GeSi2O6 (space group C2) (+1.5% biaxial strain in the (100) plane, other dimensions held) was studied in HSE06@PBE, where its theoretical min. direct gap equals 6.441 eV.
Experimentally, Ir (Fm-3m) has a bulk modulus of 360 GPa (fcc, 300 K, MgO pressure medium, to 35 GPa, XRD compression). fcc Ir (space group Fm-3m) was studied in CHGNet 0.3.0 (machine-learned potential), where its K_0 equals 351 GPa.
Within PBEsol, CdIn2SnSb4 (space group Cm, No. 8) (remark: doubtful) is found to have an average DOS within approximately ±0.2 eV of the Fermi level of 0.050 states/eV per atom.
Within rev-vdW-DF2, CdZnSSe (space group P-6m2) is found to have an atomic volume of 26.2 Å3/atom.
manganese niobate (space group P42/mnm, No. 136) (+1.6% uniaxial strain parallel to [110]) was studied in PBEsol, where its net magnetization equals 0.56 μB per atom.
Within r2SCAN+D3(BJ), Cd2LiGe (space group F-43m, No. 216) (P = 1.5 GPa) is found to have an atomic volume of 18.4 Å3/atom.
Within MACE-MPA-0 (machine-learned potential), AlTiNbO6 (space group P42nm) (+3% uniaxial strain along [110], other dimensions held) is found to have an E(ε) − E(0) of 10.90 meV per atom and a uniaxial stress σ (positive in tension) of 10.42 GPa.
ZnCdSn2O6 (space group Cm, No. 8) (-1.5% uniaxial strain parallel to [001]) was studied in PBE, where its average electron effective mass equals 0.21 m_0.
Measurements on unstrained BaB2ZrO6 (R3c) find a volume of 13.07 Å³/atom (diffraction). BaB2ZrO6 (space group R-3, No. 148) (biaxially strained by +2% in the (0001) plane) was studied in PET-MAD-S 1.6 (machine-learned potential), where its atomic volume equals 13.3 Å3/atom.
ScBi2FeO6 (space group R3) was studied in r2SCAN (remark: not the ground state; doubtful), where its directional harmonic mean hole mass ⟨1/m_h*⟩⁻¹ equals 1.616 m_0.
TaNb5P6 (space group Imm2, No. 44) (biaxially strained by -2.4% in the (010) plane) was studied in r2SCAN, where its theoretical band gap equals 0.00 eV.
HZO (space group Cmmm, No. 65) was studied in SevenNet-l3i5+D3(BJ) (machine-learned potential), where its K_0 equals 210 GPa.
When Si0.5Ge0.5 (diamond-type random alloy, Fd-3m) is measured, the highest zone-centre phonon is 490 cm⁻¹ (film, 300 K, Raman scattering). Within PET-OMat-S (machine-learned potential), zinc-blende SiGe (remark: without LO-TO splitting) is found to have a highest Γ-point phonon frequency of 398 cm-1.
Li4ClI3 (space group P3m1, No. 156) was studied in PBE+D3(BJ), where its density equals 3.331 g/cm³, its mean nearest-neighbour (NN) spacing equals 2.567 angstrom, its unit-cell parameter a equals 4.401 angstrom, its c-axis length equals 13.19 angstrom and its mean Li-site bond distance (CN = 7) equals 2.909 angstrom.
W3MoSe8 (space group P-6m2, No. 187) (biaxially strained by -1% in the (0001) plane) was studied in MACE-MPA-0+D3(BJ) (machine-learned potential), where its E(ε) − E(0) equals 2.833 meV per atom and its mean in-plane normal stress in the tension-positive convention equals -2.261 GPa.
Within r2SCAN, Pb3SnHf2O9 (space group P4/mmm, No. 123) (remark: doubtful: it includes the strain energy of another functional's geometry) is found to have an E_f of -2.34 eV per atom.
GaAlSb2 (space group C2/m, No. 12) (biaxially strained by +1% in the (001) plane) was studied in PBE (remark: doubtful: the k-mesh, or the interpolation on it, may be too coarse), where its average DOS within approximately ±0.2 eV of the Fermi level equals 0.375 states/eV per atom and its Fermi-surface average of v_F equals 9.042 10⁵ m/s.
Zn3Se2S (space group Imm2) was studied in Stillinger-Weber (force field), where its atomic volume equals 21.9 Å3/atom.
Ba3HfTi2O9 (space group Pmm2, No. 25) was studied in PBE, where its maximum first-shell bond length around barium equals 3.029 angstrom.
Pb3HgNbP4 (space group P-43m) (at 8 GPa) was studied in r2SCAN, where its average DOS within approximately ±0.2 eV of the Fermi level equals 0.376 states/eV per atom.
Within r2SCAN, ErReAg4 (space group F-43m, No. 216) is found to have an average DOS within approximately ±0.2 eV of the Fermi level of 0.953 states/eV per atom, a spin polarization P close to the Fermi level of -22.85 % and a maximum atom-resolved spin moment of 2.850 μB.
Within LDA, Y4Bi3Sb (space group Pm-3m, No. 221) is found to have an atomic volume of 29.2 Å3/atom.
Cd6TeS3Se2 (space group Cm, No. 8) (biaxially strained by +0.5% in the (001) plane) was studied in PBE, where its theoretical min. direct gap equals 0.458 eV.
Within SCAN, Pb2Rh2O5 (space group P4/mmm) (remark: doubtful: it includes the strain energy of another functional's geometry) is found to have an E_f of -0.84 eV per atom.